Simulation summary

crystal; space group; case; method; remark; result; expt.
Ta3Mo; P4/mmm; -; PET-OMAD-S (machine-learned potential); without LO-TO splitting; highest zone-center phonon 205 cm-1; -
Sc2GeSnO7; Cm; -; r2SCAN; -; computed smallest direct gap 4.319 eV; -
HfWTi2O8; Pmmm; +2.4% biaxial strain in the (001) plane, other dimensions held; PBEsol; -; "energy relative to the unstrained cell 22.62 meV/atom; mean in-plane stress, positive in tension 13.23 GPa"; -
chalcopyrite CuInSe2; I-42d; at 2 GPa; PBEsol; -; change in volume -2.913 %; -
fcc cobalt metal; -; -; PBEsol; -; "elastic constant C44 162.7 GPa; largest spin moment on one atom 1.612 μB; transverse speed of sound in a polycrystal 3.474 km/s; elastic Debye temperature 529.3 K"; "C44 92 GPa (298 K), Debye temperature 410 K (cubic); Co (P63/mmc): transverse speed of sound 3000 m/s; Co (cubic close-packed (fcc), nanocrystalline, Fm-3m): ordered moment 1.8 μB (film, 21.6 nm, for Co, 300 K, SQUID magnetometry)"
Li2TaNbO6; R-3; -; PW91; -; computed smallest direct gap 2.961 eV; -
ilmenite-type lithium metatantalate; -; -; PBE0@PBE; -; computed smallest direct gap 7.011 eV; LiTaO3 (R3c): smallest direct gap 4.9 eV (298 K)
Cs2PdI6; I4/mmm; -0.5% biaxial strain in the (001) plane; r2SCAN; -; hole mass (harmonic mean over directions) 0.969 m_e; -